Calculated properties

* 2H-copper aluminum oxide (P6_3/mmc): DFT (r2SCAN) formation energy from the elements -2.3 eV atom⁻¹
* Ti2SnN (R3m): HSE12s theoretical band gap 0.0 eV
* Hf2SnS3Se3 (P3m1), +1.5% biaxial strain in the (0001) plane: vdW-DF-C09 atomic volume 23 Å3/atom
* Cu2InGaSe2S2 (Fmm2): DFT (r2SCAN) formation energy from the elements -0.6 eV atom⁻¹
* K2LiYI6 (R3): DFT (r2SCAN) (remark: doubtful) electron band mass 2.24 m_e
* AsPO2F6 (P-1), at 4 GPa: PET-OMAD-S+D3(BJ) (machine-learned potential) (remark: without LO-TO splitting) highest phonon wavenumber at q = 0 (without LO–TO splitting) 1171 cm-1
* 1T-palladium disulfide: r2SCAN+D3(BJ) volumetric mass density 5.439 g/cm3, average nearest-neighbour interatomic distance 2.393 Å, a 3.556 Å, lattice parameter c 4.754 Å, mean S-site bond distance (CN = 3) 2.393 Å [measured: PdS2 (orthorhombic, Pbca): density = 4.71 g/cm³]
* open-framework silicon (Si24), +0.5% biaxial strain in the (010) plane: EDIP (force field) atomic volume 22 Å3/atom [measured: unstrained Si (Fd-3m): volume = 20.02 Å³/atom (298 K, diffraction)]
* CdGa2SiO6 (P-3m1): r2SCAN+D3(BJ) electron band mass 0.28 m_e
* MgGa2SnO6 (R3): MACE-MPA-0 (machine-learned potential) atomic volume 11 Å3/atom
* AuPS2 (Pm): DFT (LDA) theoretical band gap 0.5 eV
* CsYHgSe3 (Cmcm): DFT (r2SCAN) volumetric mass density 5.715 g/cm3, average nearest-neighbour interatomic distance 2.852 Å, a 4.271 Å, unit cell dimension b 16.14 Å, lattice parameter c 11.12 Å, mean Hg-site bond distance (CN = 4) 2.671 Å [measured: density = 5.954 g/cm³ (orthorhombic, single crystal, 153 K, calculated from X-ray cell), a = 4.223, b = 15.839, c = 10.997 Å (153 K, diffraction, on the paper's own axes)]
* L12 NbZn3: hybrid DFT (HSE06) electronic density of states near the Fermi level (within about 0.2 eV) 0.305 states/eV per atom, average Fermi velocity 6.315 10⁵ m/s
* CuInSn (R-3m): DFT (r2SCAN) ρ(300 K) 8 μΩ-cm
* CaIrGe2 (R-3m), on the lattice of SrIrGe2: DFT-PBEsol electronic density of states near the Fermi level (within about 0.2 eV) 0.629 states/eV per atom, average Fermi velocity 4.029 10⁵ m/s
* CuGa3P2Te2 (P-4m2): SG4 (remark: without LO-TO splitting) highest phonon wavenumber at q = 0 (without LO–TO splitting) 341 cm-1
* Mg5ZnO6 (P-6m2), at 4 GPa: PET-OMat-S (machine-learned potential) atomic volume 11 Å3/atom
* Ti4Ta4SiGe3 (Amm2), +2.4% biaxial strain in the (100) plane, other dimensions held: HSE03 electronic density of states near the Fermi level (within about 0.4 eV) 0.485 states/eV per atom, elastic strain energy 24.45 meV/atom, mean in-plane stress (negative in compression) 9.118 GPa
* BeCd3Se2Te2 (Fmm2): PBEsol+D3(BJ) (remark: doubtful: it includes the strain energy of another functional's geometry) formation energy from the elements -0.4 eV atom⁻¹
* CaBi2HfO6 (R3), at 6 GPa: DFT (r2SCAN) frequency of the lowest Γ-point optical mode (negative values denote imaginary frequencies) 79.22 cm-1, ⟨ε_∞⟩ 5.288, direction-averaged n(0) 2.300, birefringence n_∥ − n_⊥ relative to the optic axis -0.071
* Ba2N2Te (C2/m): rev-vdW-DF2 formation energy from the elements -1.1 eV atom⁻¹
* Ca4GeS5 (I4): PET-OMAD-S (machine-learned potential) atomic volume 22 Å3/atom
* W2VB4 (Immm): DFT-PBEsol θ_D^el 669.8 K
* CaTiPt2Ga (I-4m2): hybrid DFT (HSE06) frequency of the lowest Γ-point optical mode (negative values denote imaginary frequencies) 95.08 cm-1
* CuNCO (Cmcm): r2SCAN+D3(BJ) formation energy from the elements 0.3 eV atom⁻¹
* Zr4B2SnGe (P-6m2), on the lattice of Nb4B2SnGe: r2SCAN-L electronic density of states near the Fermi level (within about 0.2 eV) 0.401 states/eV per atom
* LaAl (I4/mmm): r2SCAN+rVV10 atomic volume 27 Å3/atom
* In4SnO8 (C2/m), -0.8% uniaxial strain along [001]: hybrid DFT (HSE06) theoretical direct band gap 2.751 eV
* Sr3CaN2F2 (R-3m): r2SCAN+D3(BJ)-ATM ⟨ε_∞⟩ 4.207, direction-averaged n(0) 2.051
* BaCu2Se2 (I4/mmm): DFT-PBEsol frequency of the lowest Γ-point optical mode (negative values denote imaginary frequencies) 50.90 cm-1
* ScBi2SbS6 (P1), +1.2% uniaxial strain along [001]: hybrid DFT (HSE06) theoretical direct band gap 2.527 eV
* GaAl2B2N5 (Imm2), at 4 GPa: TASK theoretical direct band gap 4.013 eV